According to evGW0@r²SCAN, zinc-blende ZnS (F4̄3m, cubic) (under biaxial strain of -2% in the (110) plane) has a calculated band gap of 3.76 eV. In the lab, unstrained ZnS (sphalerite, F-43m) shows a band gap of 3.6 eV. According to DFT-r2SCAN, GaAlO3 (R3c) has a calculated band gap of 4.74 eV. Experimentally, GaAlO3 (alloy, R-3c) has a band gap of 6.45 eV (film, XPS energy-loss onset). At the HISS level, Pt4Mg3In5 (P-43m) shows a calculated band gap of 0.00 eV. At the DFT-HSE06 level, cubic ZnSr₂SeO₆ (Fm3̄m, cubic) shows a calculated band gap of 2.10 eV. According to M05, trigonal ordered W₀.₂₅Mo₀.₇₅S₁.₅Te₀.₅ (P3m1, trigonal) (+2.4% biaxial strain in (0001), no Poisson relaxation) has a calculated band gap of 1.24 eV. According to AM05, IrPt5 (C2/m) has a calculated band gap of 0.00 eV. According to DFT-HSE06, orthorhombic Cu₂GeS₂Te (Imm2, orthorhombic) (+2% [010] uniaxial strain, lateral dimensions fixed) has a calculated band gap of 1.12 eV. At the DFT-r2SCAN level, tetragonal RbNaSeO₄ (I4̄, tetragonal) shows a calculated band gap of 4.59 eV.